formula; symmetry; case; theory; remark; result; lab value
Ni7Mg; Fm-3m; +1% biaxial strain in the (001) plane, other dimensions held; PBEsol; doubtful; net magnetic moment 0.37 μB per atom; -
Au₅Pd₄; C2/m; -; PBEsol; doubtful; refractive index at 589 nm 2.126; -
HfN₂Zr; P-6m2; initial structure: P3m1; PBEsol; -; volume 11.6 Å³ per atom; -
AlNbW₆; P4/mmm; (001) plane strained biaxially by +2.4%; PBEsol+DMFT; -; "largest lasting moment of a d shell in the paramagnet 0.000 μB; largest instantaneous moment of a d shell 1.694 μB; mass enhancement of the quasiparticles 1.007"; -
As₃Ga₂In₂P; Cmm2; -; HSE06; -; volume 24.9 Å³ per atom; -
Hf₂Se₄Te₂Zr; P-3m1; -; r2SCAN; -; theoretical band gap 0.00 eV; -
Al₄Co₄TaTi₃; Pmm2; (001) plane strained biaxially by +1%; r2SCAN; -; "longest distance from Ta to its first shell of neighbours 2.832 Å; strain normal to the (001) plane -1.143 %"; -
AgAlMo₂O₈; P-3m1; at the lattice parameters of ScAgMo₂O₈; DD-r2SCANH; -; theoretical smallest direct gap 6.540 eV; -
rock-salt tantalum(IV) carbide; Fm-3m; -; r2SCAN; -; volume 11.1 Å³ per atom; volume 11.04 Å³/atom (diffraction)
elemental selenium; C222₁; -1% axial strain in the [010] direction; QSGW; -; theoretical smallest direct gap 2.364 eV; unstrained Se (P3221): smallest direct gap 1.95 eV (at an unstated temperature)
Ca6Pt2Au; P-31m; -; r2SCAN; -; density of states within about 0.2 eV of the Fermi level 0.534 states/eV per atom; -
Hf6Co4Cu5Au; Amm2; at 16 GPa; r2SCAN; -; "longest distance from Cu to its first shell of neighbours 3.093 Å; change in volume -8.362 %"; -